Computed values

| crystal | space group | functional | remark | formation energy [eV/atom] | expt. |
|---|---|---|---|---|---|
| GaBr3 | P21/c | HSEsol | - | -0.92 | GaBr3 (phase not stated): formation enthalpy = -92.4 kcal/mol, or -1 eV/atom (298 K) |
| Na3WO4Cl | P4/nmm, #129 | LAK | - | -2.38 | - |
| black orthorhombic caesium lead triiodide | - | r²SCAN | - | -1.20 | formation enthalpy = -538.9 kJ/mol (solution calorimetry in DMSO) |
| OsAl2 | I4/mmm | rVV10 | - | -0.53 | - |
| Cu2ZnSnS4 | I-4 | PBEsol | - | -0.48 | formation enthalpy = -467.6 kJ/mol |
| phenacite-type zinc orthogermanate | - | revPBE | - | -1.44 | - |
| K2Ce(PO4)2 | I41/amd, #141 | r²SCAN+rVV10 | - | -2.82 | - |
| Heusler Co2MnSn | - | r²SCAN | - | -0.13 | formation enthalpy = -62.5 kJ/mol (give or take 0.029, at 298 K, by direct synthesis calorimetry) |
| Tl2Cu2SnS4 | Ibam, #72 | PBEsol | - | -0.31 | - |
| uranium tetraboride | P4/mbm, #127 | RPBE | - | -0.52 | formation enthalpy = -245.6 kJ/mol, or -0.50909 eV/atom (298 K) |
| L21 Fe2MnSi | - | PET-OMat (a learned potential that was trained on PBE), at its own relaxed structure and not DFT's | - | -0.34 | - |
| pyrope (Mg3Al2Si3O12) | - | PBE0 | - | -2.98 | formation enthalpy = -6285 kJ/mol (pyrope, 298.15 K) |
| cubic perovskite thallium manganese trichloride | Pm-3m, #221 | r²SCAN+D4 | - | -1.54 | - |
| strontium hafnium oxide | Pnma, #62 | r²SCAN, corrected for spin-orbit coupling | - | -3.65 | formation enthalpy = -426.26 kcal/mol (298 K) |
| antifluorite sodium monoxide | - | MS2 | - | -1.23 | formation enthalpy = -1.437 eV/atom (298 K) |
| AsSeI | P21/c, #14 | optB88-vdW | - | -0.17 | - |
| fluorite-type lanthanum dihydride | Fm-3m, #225 | revPBE | - | -0.56 | formation enthalpy = -0.698 eV/atom (298 K) |
| titanium(II) bromide | P-3m1, #164 | r²SCAN+D4 | - | -1.38 | formation enthalpy = -96.9 kcal/mol, or -1.4 eV/atom (298 K) |
| Cs3Bi2I6Cl3 | P-3m1, #164 | revTPSS | - | -1.18 | - |
| tetragonal LaC2 | I4/mmm | HSE06+D3 | - | -0.22 | formation enthalpy = -17 kcal/mol (298 K) |
| GdAgGe | P-62m, #189 | r²SCAN+D3 | - | -0.70 | - |
| calcite-type manganous carbonate | - | rev-vdW-DF2 | - | -1.52 | formation enthalpy = -894.1 kJ/mol (298 K) |
| Li2In2SiS6 | Cc, #9 | MS2 | - | -0.94 | - |
| α-hexaboron monoxide | - | r²SCAN0 | - | -0.77 | - |
| barium boride | Pm-3m, #221 | r²SCAN-L | - | -0.49 | formation enthalpy = -79.6 kcal/mol (298 K) |
| antifluorite dimagnesium germanide | - | BEEF-vdW | - | -0.24 | formation enthalpy = -115 kJ/mol |
| Zn4Si2O7(OH)2·H2O | Imm2 | rev-vdW-DF2 | - | -1.79 | formation enthalpy = -3865 kJ/mol for Zn4Si2H4O10 (298.15 K, melt solution calorimetry) |
| GaNb4S8 | F-43m | vdW-DF2 | - | -1.10 | - |
| Ta4AlC3 | P63/mmc | LDA | - | -0.59 | - |
| rock-salt stannous telluride | Fm-3m, #225 | OFR2 | - | -0.28 | formation enthalpy = -61.1 kJ/mol (cubic) |
| Ba3V4O13 | C2/c | revPBE | it relaxed far from the starting structure | -2.65 | - |
| SrCd2Sb2 | P-3m1 | PBE | - | -0.52 | - |